Computed values

DFT-r2SCAN predicts that LaB2N3 in P-62m has a calculated E_g^dir of 1.64 eV.
DFT-HSE06 predicts that trigonal B2 F8 Mg1 in P-3m1 has a calculated E_g^dir of 10.32 eV.
DFT-HSE06 gives MgGe(BO3)2 in P2/c a calculated E_g^dir of 5.59 eV.
DFT-HSE06 gives trigonal Cs1 F6 Hf1 Tl1 in P-3 a calculated E_g^dir of 7.01 eV.
DFT-HSE06 gives CaZn2N2 in P-3m1 a calculated E_g^dir of 1.86 eV, a volumetric mass density of 5.36 g/cc and a decomposition energy (negative if stable) of -51 meV atom⁻¹. Measurements on it find a band gap of 1.9 eV (crystalline CaZn2N2, powder, 300 K, optical absorption).
DFT-HSE06 predicts that monoclinic P5 Sc1 in P21/m has a calculated E_g^dir of 1.20 eV.
r2SCAN+U predicts that FeVO3 in R-3 has a calculated E_g^dir of 0.76 eV.
DFT-HSE06 predicts that cubic Ag1 Cl6 Cs2 Tc1 in Fm-3m has a calculated E_g^dir of 1.75 eV.
DFT-r2SCAN gives BaHgSe2 in Pmc21 a calculated E_g^dir of 1.23 eV. Experimentally, it has a band gap of 1.56 eV (optical diffuse reflectance spectroscopy).
DFT-HSE06 predicts that orthorhombic Ba1 Cu1 Li3 Se3 in Pmm2 has a calculated E_g^dir of 2.00 eV.
r2SCAN+U gives triclinic Li4 O8 V3 in P1 a calculated E_g^dir of 1.19 eV.
DFT-r2SCAN gives LuIrSe3 in R-3 a calculated E_g^dir of 0.95 eV.